HSE predicts that a slab cut parallel to the (100) plane of YIr2P2 (slab thickness of about 8 Å, indexed in the ordered cell, Ir atoms nearest the surface replaced with Rh) has a calculated band gap Eg of 0.00 eV.
HSE predicts that CdZnSi2As4 (I-4) has a calculated band gap Eg of 1.70 eV.
MS-PBEl gives Ti3Pt2NiSi3 (P3m1) a calculated band gap Eg of 0.95 eV.
HISS predicts that Mg2CdZnSe4 (I-42m) has a calculated band gap Eg of 3.07 eV.
r2SCAN+D3(BJ)-ATM gives the (110) surface of post-perovskite calcium metastannate (film 12.0 angstroms in thickness) a calculated band gap Eg of 2.19 eV. Experiment gives bulk CaSnO3 (Pnma) a band gap of 4.4 eV (powder, diffuse reflectance).
HSE predicts that the (110) surface of Mo3Cr4 (I4/mmm) (4.2 Å film) has a calculated band gap Eg of 0.00 eV.
HSE gives RbAgAu2Se2 (C2/m) a calculated band gap Eg of 2.32 eV.
r2SCAN+D3(BJ)-ATM predicts that an isolated sheet of HfP2O6F2 (P-3m1) (2 layers thick) has a calculated band gap Eg of 5.53 eV.
DFT-LDA predicts that the (001) surface of CrNi2 (I4/mmm) (film 10.7 angstroms in thickness) has a calculated band gap Eg of 0.00 eV.
GGA-PBEsol gives HfSi3O8 (Immm) a calculated band gap Eg of 3.53 eV.
HSE gives the (110) surface of BaAg3Sb2 (C2/m) (film 8.8 angstroms in thickness) a calculated band gap Eg of 0.00 eV.
HISS gives the (010) surface of Sc2IrCoGa4 (Amm2) (6.1 Å film) a calculated band gap Eg of 0.00 eV.
HSE predicts that a (10-10) film of Hf6Sn2Ge (about 13 Å thick (on the ordered crystal's own axes), with In for the outermost Sn) has a calculated band gap Eg of 0.00 eV.
PBEsol+DMFT predicts that the (100) surface of MnPtCu2 (I4/mmm) (3.7 Å film) has a calculated band gap Eg of 0.00 eV.
r²SCAN gives the (110) surface of Ni2CuAl (Pmmm) (film 8.2 angstroms in thickness) a calculated band gap Eg of 0.00 eV.
HSE gives the (11-20) surface of Ba2AuN (R-3m) (10.0 Å film) a calculated band gap Eg of 1.00 eV.
DFT-LDA predicts that the (11-20) surface of La2NiCuGe2 (P-6m2) (film 6.2 angstroms in thickness) has a calculated band gap Eg of 0.00 eV.
r²SCAN gives PtAgBi2 (P-3m1) a calculated band gap Eg of 0.00 eV.
LAK predicts that PtPdGe2 (Pmn2_1) has a calculated band gap Eg of 0.00 eV.
HSE gives the (100) surface of stannite copper iron tin sulphide (film 10.8 angstroms in thickness) (remark: not the ground state; doubtful) a calculated band gap Eg of 0.39 eV. Experiment gives bulk Cu2FeSnS4 (I-42m) a band gap of 1.5 eV.
HSE03 predicts that a (110) film of GaO (about 9 Å thick, with Al for the outermost Ga) (remark: doubtful: a missing or small moment may come from starting with too little spin, or none) has a calculated band gap Eg of 0.00 eV.
DFT-LDA predicts that the (100) surface of Zr2InAl (I-4m2) (10.4 Å film) has a calculated band gap Eg of 0.00 eV.
HSE predicts that the (110) surface of Ti5Mo3 (P4/mmm) (film 6.7 angstroms in thickness) has a calculated band gap Eg of 0.00 eV. Measurements on bulk Ti0.625Mo0.375 (alloy, bcc, Im-3m) find a band gap of 0 eV (a metal, no gap).
HSE predicts that the (010) surface of WIrRh (P2_1/m) (film 4.3 angstroms in thickness) has a calculated band gap Eg of 0.00 eV.
HSE gives the (100) surface of CuHg2BS4 (I-4) (film 13.6 angstroms in thickness) a calculated band gap Eg of 1.19 eV.
HSE gives a slab cut parallel to the (010) plane of Hf2Co2Zn (thickness: approx. 10 Å, indexing: ordered cell) a calculated band gap Eg of 0.00 eV.
HSE gives Sr2BiSbO6 (R3) a calculated band gap Eg of 4.10 eV.
HSE06+D3 predicts that Sc2AlInSe6 (Cm) (remark: doubtful: this method may have relaxed the cell to another structure than the given one) has a calculated band gap Eg of 1.48 eV.
HSEsol predicts that a slab cut parallel to the (010) plane of calcium magnesium dioxide (~9 Å thick) has a calculated band gap Eg of 4.31 eV.
HSE predicts that the (10-10) surface of Ni5Al (P-62m) (film 11.2 angstroms in thickness) has a calculated band gap Eg of 0.00 eV.
DFT-LDA gives the (10-11) surface of Ti6Ni7 (R-3m) (film 12.1 angstroms in thickness) a calculated band gap Eg of 0.00 eV.
HSE gives the (10-10) surface of Hf6PdGa2 (P-62m) (film 6.7 angstroms in thickness) a calculated band gap Eg of 0.00 eV.